Simulation summary

Task: estimate the r²SCAN result for Cu2Sb-type Mn$_2$Sb.
Answer: formation energy -0.17 eV/atom
As measured, it has a formation enthalpy of -7.8 kcal/mol (298 K).

Q: What does r²SCAN give for MnWO4 in P2/c?
A: The formation energy is -2.30 eV/atom.
Experiment gives MnWO4 (P2/c) a formation enthalpy of -1305 kJ/mol (powder, 298.15 K).

Task: estimate the r2SCAN+rVV10 result for UO$_2$(OH)$_2$·H$_2$O in P2$_1$/m, monoclinic.
Answer: formation energy -1.91 eV/atom
Experiment gives UO3(H2O)2 (phase not stated) a formation enthalpy of -446.2 kcal/mol (298 K).

Q: What does r²SCAN give for VF$_3$ in Im$\bar{3}$, cubic?
A: The formation energy is -3.27 eV/atom.
In the lab, VF3 (R-3c) shows a formation enthalpy of -1297 kJ/mol (298.15 K).

Q: What does GGA-PBE give for tetragonal ErRh2Si2 in I4/mmm?
A: The formation energy is -1.11 eV/atom.

Q: What does GGA-PBE give for TmNiBe$_2$ in R$\bar{3}$m, rhombohedral?
A: The formation energy is -0.25 eV/atom.

Task: estimate the r2SCAN+rVV10 result for CsRb3NaI3 in Pm-3m.
Answer: formation energy -1.20 eV/atom

Q: What does r²SCAN give for Zr$_3$Os$_3$Ge$_2$B in P$\bar{6}$2m, hexagonal?
A: The formation energy is -0.73 eV/atom.

Task: estimate the r2SCAN+U result for Ac$_4$NiMn$_2$PdO$_{12}$ in R$\bar{3}$, rhombohedral.
Answer: formation energy -2.73 eV/atom

Q: What does HSE give for KBO2 in Cmc21?
A: The formation energy is -2.32 eV/atom.
In experiments on KBO2 (R-3c), the formation enthalpy is -981.6 kJ/mol (298.15 K).

Task: estimate the r²SCAN result for NbNiSi in Pnma.
Answer: formation energy -0.76 eV/atom

Q: What does GGA-PBE give for Ni2Ga3Bi2 in R-3m?
A: The formation energy is -0.20 eV/atom.

Task: estimate the r²SCAN result for Mn$_2$FeAl in P4mm, tetragonal.
Answer: formation energy -0.14 eV/atom

Task: estimate the r2SCAN+D4 result for Te2Cl in P-1 (no spin).
Answer: formation energy -0.21 eV/atom

Q: What does r2SCAN+U give for CsFeO$_2$ in Ima2, orthorhombic?
A: The formation energy is -1.77 eV/atom.

Task: estimate the r²SCAN result for Ti$_5$GaSb$_2$ in I4/mcm, tetragonal.
Answer: formation energy -0.62 eV/atom

Q: What does GGA-PBE give for LuCu$_3$S$_3$ in R$\bar{3}$, rhombohedral?
A: The formation energy is -0.82 eV/atom.

Task: estimate the GGA-PBE result for Mg$_2$U$_2$N$_5$ in Cmmm, orthorhombic.
Answer: formation energy -1.01 eV/atom

Task: estimate the GGA-PBE result for Mn$_2$BS$_4$ in Fd$\bar{3}$m, cubic.
Answer: formation energy -0.37 eV/atom

Task: estimate the r²SCAN result for HfIrBe in P$\bar{6}$2m, hexagonal.
Answer: formation energy -0.66 eV/atom

Task: estimate the HSEsol result for orthorhombic LiLaSiS4 in Ama2.
Answer: formation energy -1.61 eV/atom

Q: What does GGA-PBE give for ZrBeC in P6$_3$/mmc, hexagonal?
A: The formation energy is -0.58 eV/atom.

Q: What does r²SCAN give for NaErO$_2$ in R$\bar{3}$m, rhombohedral?
A: The formation energy is -3.12 eV/atom.

Q: What does r2SCAN+rVV10 give for Al2O2BrCl in Pm?
A: The formation energy is -2.31 eV/atom.

Task: estimate the r²SCAN result for Na$_2$Zn$_6$O$_7$ in P$\bar{6}$, hexagonal.
Answer: formation energy -1.46 eV/atom

Q: What does GGA-PBE give for CeTa$_4$B$_4$C in Immm, orthorhombic?
A: The formation energy is -0.52 eV/atom.

Task: estimate the r²SCAN result for Cs$_2$TlSrBr$_5$ in Pm, monoclinic.
Answer: formation energy -1.90 eV/atom

Task: estimate the r2SCAN+rVV10 result for LaC$_9$ in P$\bar{3}$m1, trigonal.
Answer: formation energy -0.10 eV/atom

Task: estimate the GGA-PBE result for BaMn$_2$O$_3$ in Immm, orthorhombic.
Answer: formation energy -1.77 eV/atom

Q: What does r2SCAN+U+rVV10 give for LiMnBr$_3$ in R3c, rhombohedral?
A: The formation energy is -1.42 eV/atom.

Task: estimate the GGA-PBE result for BiOBr in Pnma, orthorhombic.
Answer: formation energy -1.04 eV/atom
In the lab, BiOBr (P4/nmm) shows a formation enthalpy of -297 kJ/mol.

Task: estimate the r2SCAN+U result for MgMoO$_4$ in P3$_1$21, trigonal.
Answer: formation energy -2.33 eV/atom
In the lab, MgMoO4 (C2/m) shows a formation enthalpy of -1400.8 kJ/mol (298 K).